Crystal & Symmetry & Case & Theory & Volume [Å³ per atom] & lab value \\
\hline
Mo$_2$GeSi$_3$ & Aem2, orthorhombic & - & LDA & 13.4 & - \\
RuNiGe4 & R-3m & - & GGA-PBEsol & 15.9 & - \\
A-type lanthanum sesquioxide & - & +3% biaxial strain in the (0001) plane & PET-OMat-S (machine-learned potential) & 16.9 & unstrained La2O3 (Ia-3): volume = 18.62 Å³/atom (diffraction) \\
VTaO$_4$ & P$\bar{4}$m2, tetragonal & at 2.5 GPa & GGA-PBEsol & 9.7 & - \\
WMoSe$_4$ & P$\bar{6}$m2, hexagonal & +1.6% biaxial strain in the (0001) plane & PET-OMat-S+D3(BJ) (machine-learned potential) & 20.4 & - \\
LiMgAuSn & F$\bar{4}$3m, cubic & - & revPBE & 19.2 & volume = 16.89 Å³/atom (diffraction) \\
MgScAlO$_4$ & R3m, rhombohedral & +1% biaxial strain in the (0001) plane & GGA-PBEsol & 11.0 & - \\
CsInCl2 & Cmcm & - & PET-OMat-S (machine-learned potential) & 37.8 & - \\
Sr$_2$RuNbO$_6$ & P4/mmm, tetragonal & -1.5% biaxial strain in the (001) plane & MACE-MPA-0 (machine-learned potential) & 13.1 & - \\
h-boron nitride & P6$_3$/mmc, hexagonal & -1% uniaxial strain along [1-100] & vdW-DF-C09 & 8.5 & unstrained BN (P63/mmc): volume = 9.04 Å³/atom (diffraction) \\
Bi$_2$Sb$_2$Se$_3$Te$_3$ & Cm, monoclinic & -1% uniaxial strain along [010] & PET-OMat-S+D3(BJ) (machine-learned potential) & 30.1 & - \\
TaNbMo$_3$ & Cm, monoclinic & -1% uniaxial strain along [010] & PET-MAD-S 1.6 (machine-learned potential) & 16.5 & - \\
TaNbW2 & F-43m & at 6 GPa & GGA-PBEsol & 16.1 & - \\
Hg3Ga & P63/mmc & - & PET-OMAD-S (machine-learned potential) & 22.1 & - \\
AlYO$_3$ & P3m1, trigonal & at 4.5 GPa & CHGNet 0.3.0 (machine-learned potential) & 11.5 & AlYO3 (P63/mmc) at ambient pressure: volume = 12.34 Å³/atom (diffraction) \\
CuAl2-type Zr$_2$Rh & - & - & optB88-vdW & 19.9 & - \\
CeAl$_4$ & I4/mmm, tetragonal & - & GGA-PBEsol & 19.8 & - \\
Mg4SSeTe2 & P-42m, tetragonal & - & LDA & 27.6 & - \\
Sc$_2$GeSiO$_7$ & Cm, monoclinic & - & GGA-PBE & 12.3 & - \\
CdCu$_3$SnSiO$_8$ & R3m, rhombohedral & - & GGA-PBEsol & 11.2 & - \\
tetradymite-type Bi$_2$SeTe$_2$ & - & - & rev-vdW-DF2 & 32.8 & - \\
dilead trioxide (Pb$_2$O$_3$) & Cmcm, orthorhombic & -2% uniaxial strain along [100] & PET-MAD-S 1.6 (machine-learned potential) & 15.2 & unstrained Pb2O3 (P21/c): volume = 15.28 Å³/atom (diffraction) \\
MoPt & P$\bar{6}$m2, hexagonal & - & PW91 & 15.6 & - \\
Ba$_2$TiSnO$_6$ & Amm2, orthorhombic & - & MACE-MPA-0 (machine-learned potential) & 14.1 & - \\